compound & space group & system & experiment & functional & atomic volume [Å3/atom] \\
\hline
SiO2 & Pna21 & +1.5% uniaxial strain along [001] & unstrained SiO2 (P3221): volume = 12.55 Å³/atom (diffraction) & PBE & 16 \\
Nb2Cr2CN & P4mm & -0.75% biaxial strain in the (001) plane & - & PET-OMAD-S (machine-learned potential) & 11 \\